First-principles data

Ba2InAsO6 (space group Fm-3m, no. 225) by HISS+SOC -> effective mass of electrons 0.23 mₑ
ZrNb3C2N2 (space group Pmmm, no. 47) by r2SCAN -> electronic DOS in a window of about ±0.2 eV centered on the Fermi energy 0.375 states/eV per atom
VAu4 intermetallic (space group I4/mmm, no. 139) by HSE03 -> lowest zone-center optical phonon frequency (negative if imaginary) 45.19 cm⁻¹
LaMo2Si2C (space group P4/mmm, no. 123) by r2SCAN -> theoretical density 6.734 g/cc, ⟨dNN⟩ 2.336 Å, lattice constant a 4.239 Å, cell parameter along the c axis 5.477 Å, average Mo-site bond length (2 nearest neighbors) 2.119 Å
GeSi7 (space group I-42m), +2% biaxial strain in the (001) plane by Tersoff (force field) -> volume 20.7 A^3/atom
Y3As2Bi (space group P-3m1, no. 164) by HSE06 -> electronic DOS in a window of about ±0.2 eV centered on the Fermi energy 0.137 states/eV per atom
Ca2CuO3 (space group Immm), +2% biaxial strain in the (100) plane, other dimensions held by CHGNet 0.3.0 (machine-learned potential) (remark: without LO-TO splitting) -> highest Γ-point phonon frequency 506 cm⁻¹; vs measured: unstrained Ca2CuO3 (Immm): highest zone-centre phonon 670 cm⁻¹ (powder, FTIR transmission)
BeZn4S4Te (space group R3m, no. 160), -3.6% uniaxial strain along [11-20] by r2SCAN (remark: without LO-TO splitting) -> highest Γ-point phonon frequency 596 cm⁻¹
wurtzite-kesterite Ag2ZnSiS4, -1.5% biaxial strain in the (010) plane by PBEsol -> lowest zone-center optical phonon frequency (negative if imaginary) 35.88 cm⁻¹, mean electronic dielectric constant ε∞ 6.859, mean long-wavelength refractive index 2.619
Al2Si2S5O (space group Cm, no. 8) by r2SCAN -> hole effective mass mh* harmonically averaged over directions 0.618 mₑ, Γ-point frequency of the computational cell's topmost phonon branch 744.9 cm⁻¹, formation energy referenced to the P-31m phases of AlSiO3 and AlSiS3 75.40 meV atom⁻¹
tantalum monoarsenide (space group Immm, no. 71) by PBEsol -> λ 0.604, mean free path le of conduction electrons at 300 K 4.058 nm
zirconium manganese oxide Zr3MnO (space group Pm-3m, no. 221), -1% uniaxial strain along [110] by PBEsol -> lowest zone-center optical phonon frequency (negative if imaginary) 128.3 cm⁻¹
C3IN (space group P21/m) by TM -> calculated lowest direct band-gap energy E_dir 3.474 eV
Cd2PbSTe2 (space group P3m1, no. 156) by r2SCAN -> formation energy -0.50 eV per atom
Au2AsPO8 (space group C2, no. 5), +3.6% uniaxial strain along [010], other dimensions held by HSE06 -> calculated lowest direct band-gap energy E_dir 3.538 eV
ordered Cs0.5Rb0.5HI2 (space group I422, no. 97) by LAK -> volume 40.2 A^3/atom
wolframite-type NiMoO4 (space group P2/c), +2% biaxial strain in the (010) plane, other dimensions held by HSE12s (remark: not the ground state) -> calculated band gap 3.89 eV; vs measured: unstrained NiMoO4 (P2/c): band gap 1.7 eV (polycrystal, 295 K, optical reflectance edge)
AgIn2AsS2 (space group I-4m2, no. 119), at 1 GPa by HSE06 -> volume 25.6 A^3/atom
TiNbNi2Zn2 (space group P-3m1) by PBEsol (remark: without LO-TO splitting) -> highest Γ-point phonon frequency 319 cm⁻¹
PdRh2Al3 intermetallic (space group P-3m1, no. 164) by TM (remark: doubtful: the cell and its end members may not have kept one structure) -> formation energy referenced to the Pm-3m phases of RhAl and PdAl 46.93 meV atom⁻¹
TaWSe3Te (space group Pm) by rVV10 -> electronic DOS in a window of about ±0.4 eV centered on the Fermi energy 0.477 states/eV per atom
AgCu2PS4 (space group Pmn2_1, no. 31) by r2SCANh -> calculated lowest direct band-gap energy E_dir 2.415 eV
MoN2 (space group P63/mmc) by optB86b-vdW -> calculated band gap 1.12 eV
InPO2S2 (space group P1, no. 1), on the lattice of GaPO2S2 by DD-RSH-CAM -> calculated lowest direct band-gap energy E_dir 5.146 eV
beryllium telluride (space group F-43m, no. 216) by LDA -> volume 21.5 A^3/atom
Cd2Ni3Si (space group R-3m) by HSE06 -> electronic DOS in a window of about ±0.2 eV centered on the Fermi energy 0.243 states/eV per atom
YInGaAlN4 (space group Pm, no. 6) by MS-PBEl -> effective mass of electrons 0.20 mₑ
Rb3AgI4 (space group Cmmm) by PBEsol -> elastic-constant Debye temperature TD 103.7 K
ZnSiBi2 (space group I-42d, no. 122) by PBEsol -> formation energy 0.25 eV per atom
Ge2Bi2Se5 (space group R3m, no. 160) by rVV10 (remark: without LO-TO splitting) -> highest Γ-point phonon frequency 195 cm⁻¹
K2MgSiS4 (space group I-42m, no. 121) by r2SCAN+D3(BJ)-ATM -> lowest zone-center optical phonon frequency (negative if imaginary) 94.13 cm⁻¹, mean electronic dielectric constant ε∞ 3.854, mean long-wavelength refractive index 1.963, Δn (ne − no) 0.094
TiNb2 intermetallic (space group I4/mmm, no. 139) by rev-vdW-DF2 -> electronic DOS in a window of about ±0.4 eV centered on the Fermi energy 1.582 states/eV per atom